First-principles data

Calculations on CdZn₄Se₄Te in R3m, rhombohedral (under 1 GPa) with CHGNet 0.3.0 (machine-learned potential) (remark: without LO-TO splitting) yield a highest Γ-point phonon frequency of 192 cm-1. Calculations on Ga₂Sc₃N₅ in R3m, rhombohedral with r2SCAN (remark: without LO-TO splitting) yield a highest Γ-point phonon frequency of 720 cm-1. Calculations on Mg₂ScZrAu₂Cu₂ in P-4m2, tetragonal with PET-OMat-S (machine-learned potential) (remark: without LO-TO splitting) yield a highest Γ-point phonon frequency of 257 cm-1. With PBEsol, we obtain for Ga4CO4 in I-4 (remark: without LO-TO splitting) a highest Γ-point phonon frequency of 760 cm-1. Calculations on ZrNbSb in I4/mmm (+2% biaxial strain in the (100) plane, other dimensions held) with PET-MAD-S 1.6 (machine-learned potential) (remark: without LO-TO splitting) yield a highest Γ-point phonon frequency of 205 cm-1. With MACE-MPA-0 (machine-learned potential), we obtain for Al₄As₃Sb in R3m, rhombohedral (lattice parameters set to Ga₄As₃Sb values) (remark: without LO-TO splitting) a highest Γ-point phonon frequency of 345 cm-1. Calculations on Hg₂CdSeTe₂ in Imm2, orthorhombic (under 3 GPa) with Stillinger-Weber (force field) (remark: without LO-TO splitting) yield a highest Γ-point phonon frequency of 240 cm-1. With MACE-MPA-0 (machine-learned potential), we obtain for Z-phase TaCrN (biaxially strained by +1% in the (100) plane) (remark: without LO-TO splitting) a highest Γ-point phonon frequency of 405 cm-1. Calculations on In₃AlAsP₃ in Pmm2, orthorhombic with PBEsol (remark: without LO-TO splitting) yield a highest Γ-point phonon frequency of 401 cm-1. Calculations on Hf3SiO8 in I-42m (on the lattice of Hf3GeO8) with PBEsol (remark: without LO-TO splitting) yield a highest Γ-point phonon frequency of 811 cm-1. Calculations on Nb₂MoAu in Fm-3m, cubic with HSE06 (remark: without LO-TO splitting) yield a highest Γ-point phonon frequency of 213 cm-1. Calculations on LaAuSn in F-43m, cubic with PBEsol (remark: without LO-TO splitting) yield a highest Γ-point phonon frequency of 139 cm-1. With HSE06, we obtain for CsCl-type FeSi (+3% (001) biaxial strain, out-of-plane dimension fixed) (remark: without LO-TO splitting) a highest Γ-point phonon frequency of 276 cm-1. Measurements on unstrained FeSi (cubic B20, P213) find a highest zone-centre phonon of 436 cm⁻¹ (Raman scattering). With PBEsol, we obtain for Ba₂SrO₃ in Immm, orthorhombic (remark: without LO-TO splitting) a highest Γ-point phonon frequency of 322 cm-1. With PBEsol, we obtain for CaPd₂ in Imma, orthorhombic (remark: without LO-TO splitting) a highest Γ-point phonon frequency of 217 cm-1. With HSE06, we obtain for SrGeN₂ in I-42d, tetragonal (remark: without LO-TO splitting) a highest Γ-point phonon frequency of 808 cm-1.